Computed values

- 4H-silicon carbide [P6₃mc]: GGA-PBEsol lowest optical phonon at the zone centre (negative if imaginary) 188.0 cm⁻¹
- MgIn₂Se₄ (magnesium indium selenide) [Fd3̄m]: DFT-LDA computed smallest direct gap 0.797 eV
- AuMn [Pm3̄m]: GGA-PBEsol (remark: not the ground state) volume 15.7 Å³/atom
- FeNi [P6̄m2]: PET-OMat-S (machine-learned potential) volume 11.2 Å³/atom; vs experimental value: FeNi (P4/mmm): volume 11.49 Å³/atom (diffraction)
- Hf₃WO₈ [Amm2]: GGA-PBEsol formation energy -3.07 eV/atom
- Al₄Sb₃N [P4̄3m], on the lattice of Ga4Sb3N: r²SCAN lowest optical phonon at the zone centre (negative if imaginary) 79.72 cm⁻¹
- ThAu₂Al₂ [P4/nmm]: optB86b-vdW volume 20.1 Å³/atom
- Cu₃O₂Se [P6̄m2], at 7.5 GPa: GGA-PBEsol density of states within about 0.4 eV of the Fermi level 0.499 states/eV per atom
- NbV [Pm3̄m]: rVV10 volume 16.1 Å³/atom
- tetragonal rutile stannic oxide: GGA-PBE volume 12.9 Å³/atom; vs experimental value: volume 11.91 Å³/atom (diffraction)
- FeMnPdNi [Pmmm]: GGA-PBE volume 13.1 Å³/atom
- LiV₂O₄ [Fd3̄m], -4.5% uniaxial strain along [001], other dimensions held: GGA-PBEsol density of states within about 0.4 eV of the Fermi level 0.609 states/eV per atom, spin polarisation near the Fermi level 54.23 %, largest spin moment on one atom 0.836 μB, energy relative to the unstrained cell 13.20 meV/atom, uniaxial stress, positive in tension -9.710 GPa
- Sr₃Ni₂O₅ [Immm], -2.4% biaxial strain in the (100) plane: vdW-DF2 volume 14.4 Å³/atom
- PbBi [C2/m], +1% uniaxial strain along [100], other dimensions held: GGA-PBE density of states within about 0.2 eV of the Fermi level 0.551 states/eV per atom, energy relative to the unstrained cell 0.473 meV/atom, uniaxial stress, positive in tension 0.400 GPa
- Fe2PtPd [P4/mmm], -3% biaxial strain in the (100) plane: GGA-PBEsol lattice constant c 3.583 Å, density 13.26 g/cm³, mean distance to the nearest neighbour 2.568 Å, shortest distance from Pt to its first shell of neighbours 2.568 Å, longest distance from Pt to its first shell of neighbours 2.689 Å, strain normal to the (100) plane 3.472 %
- SnO (stannous oxide), ultrathin sheet, +0.5% uniaxial strain along a shortest lattice vector: r²SCAN energy relative to the unstrained cell -0.028 meV/atom, uniaxial stress, positive in tension 0.014 N/m
- MoRu2Al [Fm-3m], on the lattice of TaRu2Al: GGA-PBE density of states within about 0.2 eV of the Fermi level 1.036 states/eV per atom, mean Fermi velocity 2.258 10⁵ m/s
- Ni₄GeSi₃ [P2₁], -1.5% biaxial strain in the (001) plane: CHGNet 0.3.0 (machine-learned potential) energy relative to the unstrained cell 1.389 meV/atom, mean in-plane stress, positive in tension -1.258 GPa
- NbMo [Cmmm], -3% biaxial strain in the (001) plane, other dimensions held: DFT-LDA density of states within about 0.2 eV of the Fermi level 0.548 states/eV per atom, mean Fermi velocity 8.714 10⁵ m/s, energy relative to the unstrained cell 54.61 meV/atom, mean in-plane stress, positive in tension -18.87 GPa
- GaN (gallium(III) nitride) [P6₃/mmc]: rSCAN energy relative to the wurtzite structure 548.8 meV/atom
- CoNi₂Cu₂ [R3̄m]: revPBE volume 11.5 Å³/atom
- GeSb₂Te₄ (GST124), ultrathin sheet: HSE06@PBE computed smallest direct gap 0.902 eV
- SnGeO₄ [Cmmm], +1% biaxial strain in the (001) plane: TPSS computed smallest direct gap 0.789 eV
- Ta₂NbC₃ [Immm]: PET-OMat-S (machine-learned potential) volume 11.3 Å³/atom